With r²SCAN, we obtain for In₄Ga₃As₃Sb₄ [Cm] a lattice constant a of 19.06 Å, a lattice constant b of 4.381 Å, a lattice constant c of 10.68 Å, a density of 5.549 g/cm³, a mean distance to the nearest neighbour of 2.604 Å and a β of the conventional cell of 112.2 °.
With GGA-PBEsol, we obtain for orthorhombic BaCl₂ [Pnma] a lattice constant a of 7.781 Å, a lattice constant b of 4.686 Å, a lattice constant c of 9.360 Å, a density of 4.053 g/cm³, a mean distance to the nearest neighbour of 3.088 Å and a shortest distance from Ba to its first shell of neighbours of 3.039 Å. Experiment gives it a = 7.878, b = 4.731, c = 9.415 Å (diffraction, on the paper's own axes) and a density of 3.888 g/cm³ (orthorhombic C23).
With PBE+D3(BJ), we obtain for InPS₂Te₂ [C2] ((001)-plane biaxial strain: -3%) a lattice constant a of 8.318 Å, a lattice constant c of 5.691 Å, a density of 4.552 g/cm³, a mean distance to the nearest neighbour of 2.308 Å, a shortest distance from Te to its first shell of neighbours of 2.520 Å and a longest distance from Te to its first shell of neighbours of 2.771 Å.
With r2SCAN+D3(BJ), we obtain for 4H-SiC [P6₃mc] a computed band gap of 2.60 eV. Experiment gives it a band gap of 3.2 eV (4H, 300 K).
With r²SCAN, we obtain for Ta₂MoCN₂ [Amm2] a volume of 11.4 Å³ per atom.
Calculations on TiRuPd2Si8 [P2/m] (at 4 GPa) with GGA-PBEsol yield a density of states within about 0.4 eV of the Fermi level of 0.397 states/eV per atom.
With rev-vdW-DF2, we obtain for BN [Fmm2] (remark: without LO-TO splitting) a top optical phonon of 1347 cm⁻¹. When BN (hexagonal, AA' stacking, P63/mmc) is measured, the highest zone-centre phonon is 1367 cm⁻¹ (infrared spectroscopy).
Calculations on Al [Im-3m] with rev-vdW-DF2 (remark: doubtful: the cell is unstable against strain in DFT) yield an elastic constant C11 of 42.10 GPa, an elastic constant C12 of 76.34 GPa and an elastic constant C44 of 30.18 GPa.
With PET-OMat-S (machine-learned potential), we obtain for BaPb₂S₃ [P3̄m1] a shear modulus (Hill average) of 25.95 GPa, a Young's modulus (Hill average) of 65.76 GPa, an elastic constant C11 of 79.67 GPa, an elastic constant C12 of 26.66 GPa, an elastic constant C13 of 35.50 GPa and an elastic constant C33 of 68.58 GPa.
Calculations on TiTaNbN₃ [Imm2] with GGA-PBEsol yield a volume of 10.2 Å³ per atom.
With LDA, we obtain for ordered InTe₀.₅S₀.₅ [Fmmm] (shear strain of +3.6% between the [100] and [010] directions) a mean distance to the nearest neighbour of 2.767 Å, a shortest distance from Te to its first shell of neighbours of 2.792 Å and a longest distance from Te to its first shell of neighbours of 2.793 Å.
With EAM (force field), we obtain for Mo3Co [P4/mmm] an elastic constant C44 of 103.1 GPa, a Poisson's ratio (Hill average) of 0.289, a longitudinal speed of sound in a polycrystal of 5.857 km/s, a transverse speed of sound in a polycrystal of 3.191 km/s and an elastic Debye temperature of 430.8 K.